DFT results

B2 cobalt monoaluminide (Pm-3m) by DFT (PBEsol) → formation energy -0.62 eV per atom [observed: formation enthalpy = -26.4 kcal/mol (CsCl type)]
NaBiSiO5 (P-1), (1 1 0) surface plane by the study of adsorption in HSE06 (starting from r2SCAN's structures) → Ead of H using HSE06 -2.89 eV
Mo3Ga2B4 (molybdenum gallium boride) (Immm), V(Ga)[0], Ga-rich by DFT (r2SCAN) → formation enthalpy -0.11 eV
Sr2ZrGeO6 (Pnma) by DFT (r2SCAN) → total magnetic moment per atom 0.00 μB per atom
GaAlO3 (gallium aluminum oxide) (Pna21) by hybrid DFT (HSE06) → calculated Eg^dir 5.46 eV, bandgap calculated with spin–orbit coupling (SOC) 5.45 eV [observed: GaAlO3 (alloy, R-3c): band gap = 6.45 eV (film, XPS energy-loss onset)]
Ta2O5 (C2/c) by DFT (r2SCAN) → shear modulus of elasticity 37 GPa, E-modulus 88 GPa [observed: Ta2O5 (phase not stated): shear modulus = 58 GPa (effective C44 of textured sputtered film, surface acoustic waves), Young's modulus = 133 GPa (film, dual ion beam sputtered)]
K2C2O4·H2O (C2/c) by DFT (r2SCAN) → total magnetic moment per atom 0.00 μB per atom
LaMgSn (Pnma), (210) surface by DFT (r2SCAN) → electron work function 3.66 eV
NaLiNb2Te4 (sodium lithium niobium telluride) (C2/m), (1 1 -4) surface plane by r2SCAN+rVV10 → ionization potential (IP) 4.24 eV
CdSeS (Pca21) by G0W0@r2SCAN (with r2SCAN's spin-orbit coupling added) → calculated minimum direct band gap (G0W0+SOC) 2.16 eV, calculated Eg,dir − Eg (G0W0+SOC) 0.17 eV
CoSc2O4 (cobalt scandium oxide) (Fd-3m) by r2SCAN+U → ρ 4.22 g cm⁻³, formation energy ΔEcp relative to the most competing phases 35 meV per atom
CrB-type ScSi (Cmcm), (010) surface by DFT (r2SCAN) (remark: on (010), next to Sc and Si) → r2SCAN E_act for surface dissociation of H2 (gas-phase initial state) 0.48 eV, r²SCAN barrier height ΔE‡ for dissociating adsorbed H2 0.67 eV, ETS(H2 dissociation, r²SCAN) 0.48 eV
Sc11Te12Se6 (C2/m) by r2SCAN+rVV10 → total magnetic moment per atom 0.00 μB per atom
intermetallic Pt2Al (Pnma) by DFT (r2SCAN) → compression modulus 224 GPa
Cr3Si-type Ta3Pt by DFT (r2SCAN) → shear modulus of elasticity 109 GPa, E-modulus 283 GPa
MnP-type ruthenium monophosphide, (0 1 1) surface plane by RPBE → RPBE ΔE_ads(*H) -0.15 eV
BeSi4O9 (C2) by hybrid DFT (HSE06) → HSE06 conduction-band complexity factor 1, minimum eigenvalue of the electron effective mass tensor at the HSE06 level 0.49 m_e, largest principal electron effective mass (HSE06) 0.52 m_e, minimum vertical separation between the two lowest conduction bands near the CBM (HSE06) 1.53 eV, assured n-type complexity factor calculated with the HSE06 hybrid functional 1, assured m*_DOS,e (HSE06) 0.50 m_e
Cu2GaAlTe4 (copper gallium aluminum telluride) (I-4) by DFT (r2SCAN) → compression modulus 55 GPa
intermetallic Nb6AgBi (Cmcm), (0 1 0) surface plane by RPBE (remark: on (010), O next to Ag, H to Ag and Nb) → Ea(H2O(g) dissociative adsorption, RPBE) 2.01 eV, RPBE transition-state energy for H2O dissociation 2.01 eV
Bi2Cd3OF10 (C2) by r2SCAN+rVV10 → compression modulus 96 GPa
Ba3MgO4 (R-3c) by DFT (r2SCAN) → compression modulus 75 GPa
Zn2Br2ClF (Cmc21), (0 1 0) surface plane by DFT (r2SCAN) → E_surf 0.02 J/m^2
AuTiTe4 (gold titanium telluride) (P21/m) by r2SCAN+D4 → total magnetic moment per atom 0.00 μB per atom
pyrochlore Lu2Os2O7 by DFT (r2SCAN) → volume per atom 11.7 Å³ per atom